| formula | space group | system | functional | remark | volume [Å³/atom] | measured |
|---|---|---|---|---|---|---|
| B₂Al₅As₄Sb₃ | R3m | - | LDA | - | 22.0 | - |
| MoRu₂Ni | P6̄m2 | at 3 GPa | r2SCAN+rVV10 | - | 13.2 | - |
| Mg₂CdSn₂Te₅ | R3m | - | PET-MAD-S 1.6 (machine-learned potential) | - | 38.0 | - |
| K₂Mg₂PBi | P4mm | - | GGA-PBEsol | - | 28.6 | - |
| α-lead dioxide | Pbcn | +0.5% uniaxial strain along [100] | HSE12+SOC | - | 13.3 | unstrained PbO2 (Pbcn): volume 13.49 Å³/atom (diffraction) |
| Ag₃Au | P6₃/mmc | - | EAM (force field) | - | 16.9 | - |
| GaB3As3Sb | P3m1 | - | r²SCAN | - | 16.9 | - |
| Zr2GaN | R3m | - | r²SCAN | - | 16.1 | - |
| IrRh₃ | Pm3̄m | - | AM05 | - | 13.5 | - |
| AlB₂PAs₂ | Imm2 | -1% uniaxial strain along [010] | PET-OMat-S (machine-learned potential) | - | 16.0 | - |
| CdGdNiGe₂ | F222 | - | r²SCAN | - | 18.6 | - |
| Ca₂La₄Ge₂ON | I4/mmm | - | PET-OMat-S (machine-learned potential) | - | 24.1 | - |
| Au₂Cu₂SnIn | I4mm | - | GGA-PBEsol | - | 17.5 | - |
| Zr₃Bi₂ | R3̄m | - | r2SCAN+rVV10 | - | 25.6 | - |
| HfZr₂Pt₃Ga₃ | Amm2 | - | HSE | - | 17.5 | - |
| CuBiW₂O₈ | P1 | +1% biaxial strain in the (001) plane | PET-MAD-S 1.6 (machine-learned potential) | - | 13.4 | unstrained CuBiW2O8 (P1): volume 13.12 Å³/atom (diffraction) |
| EuGe2-type barium disilicide | - | - | HSE | - | 25.4 | volume 25.20 Å³/atom (diffraction) |
| N | P42/mnm | at 3 GPa | r2SCAN+D3(BJ) | doubtful: two programs disagree under rVV10 | 15.1 | - |
| ordered Cd₀.₂₅Hg₀.₇₅Se | P4̄3m | - | PET-MAD-S 1.6 (machine-learned potential) | - | 29.6 | - |
| Rb₂PbCd₂Se₄ | C2/m | - | r²SCAN | - | 31.6 | - |
| MoGe | P213 | - | HSE | - | 15.1 | - |
| GaSnSb | P-3m1 | +3% uniaxial strain along [1-100] | MACE-MPA-0 (machine-learned potential) | - | 32.5 | - |
| ordered Sn₀.₂₅Si₀.₇₅ | P3m1 | - | PET-OMAD-S (machine-learned potential) | - | 23.3 | - |
| AgGeSeF | P4/nmm | - | r²SCAN | - | 17.6 | - |
| BaHgAsH | P4/nmm | -1% biaxial strain in the (001) plane | HSE | doubtful: it relaxed to a cell whose proportions differ from the given one's by over 8% | 23.0 | - |
| quartz-type germania | - | - | r2SCAN-L | - | 13.5 | volume 13.54 Å³/atom (298 K, diffraction) |
| Ti₆VMoC₄ | R3m | - | GGA-PBEsol | - | 12.4 | - |
| L21 MnCo₂Si | - | +0.5% biaxial strain in the (001) plane | PET-OMat-S (machine-learned potential) | - | 11.2 | unstrained MnCo2Si (Fm-3m): volume 11.09 Å³/atom (diffraction) |
| CoGa₂Se₄ | I4̄2m | - | GGA-PBEsol | - | 22.8 | - |
| Sn₆SiS₈ | F4̄3m | - | r2SCAN+rVV10 | - | 30.7 | - |
| LiCaAs | P4/nmm | - | GGA-PBEsol | - | 27.4 | - |
| palladium diselenide | Pbca | +1% uniaxial strain along [100] | optB86b-vdW | - | 20.1 | unstrained PdSe2 (Pbca): volume 21.20 Å³/atom (diffraction) |